{"compound": "Al1 C2 Ta2 Ti1", "space_group": "P63/mmc, #194", "system": "substitutional tin on the aluminum site (Sn_Al), 1 in every 8 substituted", "method": "r²SCAN", "density of states within about 0.4 eV of the Fermi level [states/eV per atom]": 0.278}
{"compound": "Ag1 P1 S4 Zn1", "space_group": "I-4, #82", "system": "substitutional arsenic on the phosphorus site (As_P), 1 in every 5 substituted", "method": "mBEEF", "remark": "doubtful: it includes the strain energy of another functional's geometry", "substitution energy [eV]": 0.94}
{"compound": "Pt2FeNi2Si2", "space_group": "C2/m", "method": "HSE06", "energy of formation [eV/atom]": -0.53}
{"compound": "Ge2 Ir1 Ni1(110) surface", "space_group": "Pmc21, #26", "system": "film thickness 9.1 Å", "method": "PBEsol", "surface energy [J/m2]": 1.57}
{"compound": "BaLaAl2O6", "space_group": "Fm-3m", "system": "Sc substituting for La, 1 in 4", "method": "r²SCAN", "substitution energy [eV]": 2.09}
{"compound": "La3 Li4 O8 Sb1", "space_group": "I4mm, #107", "method": "r²SCAN", "remark": "doubtful: the cell and its end members may not have kept one structure", "energy of mixing from LiLaO2 and LiSbO2 in the P4/nmm structure [meV/atom]": 17.39}
{"compound": "C5 Nb3 V1 W1", "space_group": "R3m, #160", "method": "r2SCAN+SOC", "density of states within about 0.4 eV of the Fermi level [states/eV per atom]": 0.449}
{"compound": "Al1 Ta1 Ti1 W1", "space_group": "F-43m, #216", "system": "substitutional niobium on the titanium site (Nb_Ti), 1 in every 8 substituted", "method": "r²SCAN", "substitution energy [eV]": 0.70}
{"compound": "MgPb2S3", "space_group": "Immm", "system": "(100) surface, 7.9 Å film", "method": "MS1", "ionization energy [eV]": 4.75}
{"compound": "La2AgZn4Ge3", "space_group": "P-4m2", "system": "neutral Zn vacancy (site 3 of 3), 30-atom cell, from the pure elements", "method": "r2SCAN+SOC", "remark": "doubtful: it includes the strain energy of another functional's geometry", "defect formation energy [eV]": 0.65}
{"compound": "CuAu-ordered CuInS2", "space_group": "P-4m2", "system": "Re substituting for In, 1 in 8", "method": "r2SCAN+rVV10", "substitution energy [eV]": 2.96}
{"compound": "Hf2Nb3C2N3", "space_group": "C2/m", "system": "(100) surface, 9.2 Å film", "method": "HSE06", "remark": "doubtful: it includes the strain energy of another functional's geometry", "surface energy [J/m2]": 3.78}
{"compound": "Fr1 Na2 P1(100) surface", "space_group": "Pmmn, #59", "system": "film thickness 5.0 Å", "method": "HSE06", "electron affinity [eV]": 1.82}
{"compound": "EuHCl", "space_group": "P4/nmm", "system": "La substituting for Eu, 1 in 8", "method": "PBEsol", "lattice constant a [Å]": 3.897, "lattice constant c [Å]": 6.840, "mean distance from the doped site to its 4 nearest neighbours [Å]": 2.409, "change in volume per atom [%]": -0.054}
{"compound": "Al1 Ba1 Ge1 Zn2(100) surface", "space_group": "I4mm, #107", "system": "film thickness 13.3 Å", "method": "LDA", "remark": "doubtful: it includes the strain energy of another functional's geometry", "surface energy [J/m2]": 1.11}
{"compound": "Ag1 F4 Mg1(001) surface", "space_group": "P21/c, #14", "system": "film thickness 13.5 Å", "method": "HSE12", "remark": "doubtful: it includes the strain energy of another functional's geometry", "surface energy [J/m2]": 0.47}
{"compound": "KHg2AlS4", "space_group": "I222", "system": "neutral Hg-on-Al antisite, 32-atom cell, from the pure elements", "method": "PBEsol", "defect formation energy [eV]": 3.90}
{"compound": "Mo3 Se7 Te1 V1", "space_group": "P3m1, #156", "method": "LDA", "remark": "doubtful", "energy of formation [eV/atom]": -0.67}
{"compound": "sillimanite (Al2SiO5)", "space_group": "Pnma", "system": "Zn substituting for Si, 1 in 4", "method": "r²SCAN", "calculated widest gap near the Fermi level [eV]": 4.627, "calculated gap between filled and empty levels [eV]": 0.051, "expt.": "undoped Al2SiO5 (Pnma): band gap = 9.1 eV (single crystal, XPS valence edge plus core-level electron energy loss onset)"}
{"compound": "Mo3 Re2 S7 Te3", "space_group": "Cm, #8", "system": "isolated sheet, 1L", "method": "rVV10", "remark": "doubtful", "ionization energy [eV]": 5.13}
{"compound": "Ti2FeIr2PdZnGa", "space_group": "I212121", "method": "vdW-DF-cx", "remark": "doubtful: it includes the strain energy of another functional's geometry", "energy of formation [eV/atom]": -0.66}
{"compound": "Al1 Cu1 S1 Se1", "space_group": "Cc, #9", "system": "substitutional phosphorus on the sulfur site (P_S), 1 in every 10 substituted", "method": "optB86b-vdW", "remark": "doubtful: it includes the strain energy of another functional's geometry", "substitution energy [eV]": 1.84}
{"compound": "C4 Co1 Hg1 N4 Se4", "space_group": "P1, #1", "system": "substitutional oxygen on the nitrogen site (O_N), 1 in every 8 substituted", "method": "HSE06", "remark": "doubtful", "calculated widest gap near the Fermi level [eV]": 1.157}
{"compound": "C1 Ge8 Sn1", "space_group": "Cm, #8", "system": "neutral missing germanium atom (v_Ge) (site 5 of 8), 30-atom cell, chemical potentials of the pure elements", "method": "MACE-MPA-0 (machine-learned potential)", "remark": "doubtful: the cells may differ in a second way, such as a distortion that only some of them made, so their differences needn't come from the stated change", "defect formation energy [eV]": -0.22}